Computed values

Compound  Symmetry  Case  Functional  Remark  Result  measured
triclinic O2Si  P1, #1  -  DFT (r2SCAN)  -  computed maximum bandgap in the neighbourhood of the Fermi energy 6.517 eV; computed ε(lowest unoccupied) − ε(highest occupied) 6.517 eV  O2Si (phase not stated): band gap = 8.95 eV
(001) monoclinic GeNi2Si surface  P21, #4  9.2 Å thick film  DFT (PBE)  -  E_vac − EF 4.58 eV  -
orthorhombic AlAs  Cmc21, #36  (10-10) biaxial strain, ε∥ = -1%  DFT (PBEsol)  -  length of lattice vector a 3.971 Å; cell parameter along the b axis 6.995 Å; c 6.527 Å  -
cubic S3SeZn4  P-43m, #215  -  RPBE  -  ΔE_mix vs. F-43m ZnS and F-43m ZnSe 7.790 meV/atom  -
trigonal Mo3N4W  P-3m1, #164  C atom occupying a N lattice site (next to 3 Mo and 3 W), on 1 of 16 sublattice sites  DFT (LDA)  -  DOS within ~0.4 eV of EF 0.379 states/eV per atom  -
rhombohedral AgCuMg2Sb2  R3m, #160  neutral Li in an interstitial position, 24-atom cell, chemical potentials of the pure elements  DFT (PBE)  -  E_form -0.10 eV  -
(001) tetragonal AuZr2 surface  I4/mmm, #139  5.7 Å thick film  DFT (LDA)  -  E_vac − EF 4.06 eV  -
cubic AgCdSb  F-43m, #216  S atom occupying a Sb lattice site, on 1 of 8 sublattice sites  DFT (PBE)  doubtful  ΔE_sub 0.24 eV  -
As2S3  P-1  sheet, 2 layers  HSE06@PBE  -  computed minimum vertical band gap 2.940 eV  bulk As2S3 (phase not stated): smallest direct gap = 2.8 eV (single crystal, absorption)
tetragonal HgMg2SeTe2  I-4m2, #119  neutral Hg antisite on the Mg site, (001) biaxial strain ε = +2.4% (indexed on the ordered crystal's axes), 30 atoms per cell, elemental reference states  DFT (r2SCAN)  doubtful: it includes the strain energy of another functional's geometry  E_form 2.08 eV  -
cubic Cd3Nb2Sb4  P-43m, #215  -  DFT (r2SCAN)  -  density 6.378 g/cm3; nearest-neighbor distance averaged over all atoms 2.748 Å; length of lattice vector a 6.407 Å; average distance from Sb to its 5 nearest neighbors 2.791 Å  -
tetragonal MoO5V  P4/n, #85  -  r²SCAN+D3(BJ)  -  length of lattice vector a 6.534 Å; c 4.210 Å; density 4.192 g/cm3; nearest-neighbor distance averaged over all atoms 1.717 Å; average layer spacing d_avg 4.210 Å  a = 6.608, c = 4.265 Å (diffraction)